InGaAlAs3 in P3m1 (+1.5% uniaxial strain along [0001]) was studied in r²SCAN+D3(BJ), where its cell volume per atom equals 25 Å3/atom.
Within PET-OMAD-S (machine-learned potential), LaZnSi in P-6m2 (+1% biaxial strain in the (0001) plane) is found to have a cell volume per atom of 22 Å3/atom.
In the lab, unstrained GaS (P63/mmc) shows a volume of 21.57 Å³/atom (diffraction). Within PET-MAD-S 1.6+D3(BJ) (machine-learned potential), 2H-GaS (+0.75% uniaxial strain along [0001]) is found to have a cell volume per atom of 21 Å3/atom.
Within DFT (r2SCAN), BaSnF6 in Fm-3m is found to have a cell volume per atom of 24 Å3/atom.
In the lab, SiC (27-layer polytype, R3m) shows a volume of 10.34 Å³/atom (diffraction). SiC in P-6m2 was studied in rev-vdW-DF2, where its cell volume per atom equals 14 Å3/atom.
When SiP2 (Pa-3) is measured, the volume is 15.28 Å³/atom (diffraction). pyrite-type SiP2 was studied in hybrid DFT (HSE06), where its cell volume per atom equals 15 Å3/atom.
As measured, InVO4 (Cmcm) has a volume of 13.53 Å³/atom (diffraction). Within DFT (PBEsol), orthorhombic InVO4 is found to have a cell volume per atom of 13 Å3/atom.
Within DFT (PBEsol), Ca3PBr3 in Pm-3m is found to have a cell volume per atom of 28 Å3/atom.
Within MACE-MPA-0 (machine-learned potential), ZrRuNiMg in F-43m is found to have a cell volume per atom of 16 Å3/atom.
In the lab, KAuSe2 (P4/mbm) shows a volume of 27.16 Å³/atom (diffraction). Within SevenNet-0 (machine-learned potential), KAuSe2 in P4/mbm is found to have a cell volume per atom of 29 Å3/atom.
Pd2Al3Sn in Pn-3m was studied in DFT (PBEsol), where its cell volume per atom equals 18 Å3/atom.
Within hybrid DFT (HSE06), La2Cu2Sn in Immm is found to have a cell volume per atom of 24 Å3/atom.